DFT results

As measured, Sn4Au (Ccce) has a = 6.516 Å (298 K, Bond X-ray diffractometry, on the paper's own axes). As measured, Sn4Au (η, PtSn4 type, Aea2) has a density of 9.2 g/cm³. We ran DFT-r2SCAN on eta-Sn<sub>4</sub>Au [Ccce, no. 68] and found that its length of lattice vector a is 6.588 Å, its lattice parameter b is 11.91 Å, its c-axis length is 6.487 Å, its mass density is 8.764 g/cc, its average nearest-neighbor distance is 2.893 Å and its min. internuclear distance is 2.893 Å. When SnAl<sub>2</sub>GaRhSc<sub>3</sub>Ge [Pm, no. 6] is calculated with AM05 (remark: doubtful: it includes the strain energy of another functional's geometry), the E<sub>f</sub> is -0.77 eV atom⁻¹.